Simulation summary

At the DFT (PBEsol) level, hexagonal FeGe [P6/mmm] (-1.2% uniaxial strain along [1-100]) shows an average volume per atom of 13.7 Å3/atom. As measured, unstrained FeGe (P213) has a volume of 12.89 Å³/atom (diffraction). According to DFT (PBEsol), Ba2HfTiRh2Sb4 [C222] has an average volume per atom of 25.6 Å3/atom. At the MS2 level, trigonal Al₂BAs₃ [P3m1] (+0.5% uniaxial deformation along [0001]) shows an average volume per atom of 19.9 Å3/atom. At the DFT (PBEsol) level, orthorhombic KTaO₃ (potassium tantalum oxide) [Amm2] shows an average volume per atom of 12.7 Å3/atom. Measurements on KTaO3 (Pm-3m) find a volume of 12.69 Å³/atom (298 K, diffraction). According to DFT (PBEsol), trigonal magnesium mercury zinc telluride (Mg₂HgZnTe₄) [P3m1] has an average volume per atom of 32.2 Å3/atom. At the HSE06+D3(BJ) level, trigonal PtZrSe₂Te₂ [P3m1] (+1.5% uniaxial deformation along [112̄0]) shows an average volume per atom of 23.7 Å3/atom. At the DFT (PBEsol) level, monoclinic sodium lithium cadmium iodide (NaLiCd₂I₆) [Cm] shows an average volume per atom of 36.7 Å3/atom. At the SevenNet-l3i5+D3(BJ) (machine-learned potential) level, pyrite-type GeN2 [Pa-3] shows an average volume per atom of 8.8 Å3/atom. At the PBEsol+U level, MoO3 [Cc] shows an average volume per atom of 13.6 Å3/atom. In the lab, MoO3 (Pnma) shows a volume of 12.69 Å³/atom (diffraction). At the r2SCAN meta-GGA level, TaHfInC [P-6m2] shows an average volume per atom of 16.4 Å3/atom. At the DFT (PBEsol) level, trigonal Mo₂HfSiC₄ [P3m1] shows an average volume per atom of 12.7 Å3/atom. At the SCAN level, orthorhombic zirconium indium nitride (Zr₃InN) [Pmmm] shows an average volume per atom of 18.6 Å3/atom. At the DFT (PBEsol) level, VW3CN3 [P-6m2] shows an average volume per atom of 9.7 Å3/atom. According to rigid-ion Morse (force field), rhombohedral magnesium zinc oxide (MgZnO₂) [R3m] (-3% uniaxial deformation along [112̄0]) has an average volume per atom of 11.8 Å3/atom. At the optB88-vdW level, orthorhombic Y-Rh-Au-Cd compound YRhAuCd [Pmmm] shows an average volume per atom of 19.6 Å3/atom. According to HSE03, orthorhombic Ti-Ir compound TiIr₅ [Cmmm] has an average volume per atom of 14.1 Å3/atom. At the HSE06 hybrid DFT level, tetragonal Mg-Ag compound MgAg₃ [I4/mmm] shows an average volume per atom of 17.9 Å3/atom. Experiment gives MgAg3 (Pm-3m) a volume of 17.34 Å³/atom (diffraction). At the HSE06+D3(BJ) level, monoclinic ICl (iodine chloride) [Cm] shows an average volume per atom of 36.3 Å3/atom. As measured, ICl (P21/c) has a volume of 35.72 Å³/atom (diffraction). At the PET-OMat-S (machine-learned potential) level, monoclinic Cu-Ni-Au-In compound CuNiAuIn₂ [Cm] shows an average volume per atom of 18.0 Å3/atom. According to HSE06 hybrid DFT, Heusler InPd₂Sc has an average volume per atom of 17.5 Å3/atom. According to MACE-MPA-0+D3(BJ) (machine-learned potential), tetragonal MgSe (magnesium selenide) [P4/nmm] (remark: doubtful: it relaxed to a cell whose proportions differ from the given one's by over 8%) has an average volume per atom of 22.4 Å3/atom. At the rSCAN level, cubic titanium zinc carbide (Ti₃ZnC) [Pm3̄m] shows an average volume per atom of 14.3 Å3/atom. At the DFT (PBEsol) level, Sn3GeSi [R3m] shows an average volume per atom of 29.1 Å3/atom. According to r2SCAN meta-GGA, LiCdSBr [P3m1] has an average volume per atom of 25.5 Å3/atom.